Computed values

RbAcW₂O₈ (space group #82)
functional: HSE06
total magnetic moment per atom: 0.00 μB/atom

rubidium tetrafluoroaluminate (space group #123)
functional: HSE06
total magnetic moment per atom: 0.00 μB/atom

epsilon-silver vanadium oxide
functional: r²SCAN
mean atomic volume: 12.3 A^3/atom
measured: volume = 12.13 Å³/atom (diffraction)

Lu₃H₂O₃F (space group #105), gap: HSE06, wavelength: 589, thickness: 500
functional: r2SCAN+rVV10 with independent particles and HSE06's gap, at 589 nm
refractive index at 589 nm (for photon energies below the direct gap): 2.03
birefringence at 589 nm (if below the direct band gap): 0.013

AgLuTe₂ (space group #166)
functional: r2SCAN+rVV10
formation energy from the elements: -0.94 eV atom⁻¹

Sr3Fe2RhO9 (space group P4/mmm)
functional: r²SCAN
ρ: 5.93 g/cc
decomposition energy (negative if stable): 19 meV atom⁻¹
cohesive energy (E_coh): 5.17 eV atom⁻¹
total density of states (TDOS) at EF: 0.18 per eV per atom

LiBPO₄F (space group #9)
functional: HSE06
calculated energy gap: 8.83 eV

ScTi3B5O (space group Cmcm), no spin
functional: r²SCAN
mean atomic volume: 9.4 A^3/atom